crystal & space group & case & method & remark & result & lab value \\
\hline
Ga₆NP₄As & P3m1, no. 156 & - & PBEsol & - & theoretical band-gap energy 0.00 eV & - \\
BaCuGaGe₂ & I-4m2, no. 119 & - & r2SCAN & - & density of states within about 0.2 eV of the Fermi energy 0.233 states/eV per atom; isotropically averaged Drude plasma energy 3.007 eV; in-plane Drude plasma frequency 3.176 eV; c-axis Drude plasma frequency 2.637 eV; (ρλ)_avg over directions 37.55 10⁻¹⁶ Ω m²; ab-plane ρ × λ 34.77 10⁻¹⁶ Ω m² & - \\
CoPdGe₄ & R-3m, no. 166 & - & r2SCAN & without LO-TO splitting & highest-frequency Γ mode without LO–TO splitting 247 1/cm & - \\
ordered Sn₁.₅GeSi₀.₅N₄ & R3m, no. 160 & - & HSE12 & - & theoretical band-gap energy 2.35 eV & - \\
face-centered cubic gold & - & uniaxial [001] strain of -1.5% & PBEsol & doubtful: the k-mesh, or the interpolation on it, may be too coarse & strain-induced change in total energy -0.509 meV atom⁻¹; uniaxial stress (tension positive) 0.019 GPa & - \\
K2PdO2 & Immm & - & r2SCAN & - & a 3.133 Å; unit-cell edge length b 6.045 Å; length of lattice vector c 8.499 Å; crystal density 4.470 g/cm3; mean nearest-neighbour (NN) spacing 2.332 Å; average bond length from K to its 17 closest atoms 3.174 Å & a = 8.523, b = 6.089, c = 3.119 Å (X-ray diffraction, on the paper's own axes), density = 4.436 g/cm³ (X-ray density, X-ray diffraction) \\
ScFe₄Au & F-43m, no. 216 & - & MACE-MPA-0 (machine-learned potential) & - & arithmetic mean of the Voigt and Reuss shear moduli 72.74 GPa; Young's modulus (Voigt–Reuss–Hill average) 187.7 GPa; C11 235.9 GPa; C12 105.9 GPa; C44 78.43 GPa; Poisson's ratio (Voigt–Reuss–Hill average) 0.290 & - \\
Pb3SnSeTe3 & P4/mmm & - & LDA & - & arithmetic mean of the Voigt and Reuss shear moduli 30.28 GPa; Young's modulus (Voigt–Reuss–Hill average) 75.90 GPa; C11 91.38 GPa; C12 57.89 GPa; C13 5.57 GPa; C33 140.9 GPa & - \\
MgPb₂As₂ & C2/m, no. 12 & - & HSE06 & - & density of states within about 0.4 eV of the Fermi energy 0.164 states/eV per atom & - \\
Be₃CdZn₂Te₆ & P3m1, no. 156 & - & LDA & - & V/N 24.9 Å^3/atom & - \\
CGe₃Si & Imm2, no. 44 & - & PBEsol & - & formation energy 0.44 eV atom⁻¹ & - \\
Ca₂In₂S₅ & P-3m1, no. 164 & - & r²SCAN+D3(BJ)-ATM & doubtful & mean clamped-ion dielectric constant 5.028; mean long-wavelength refractive index 2.242 & - \\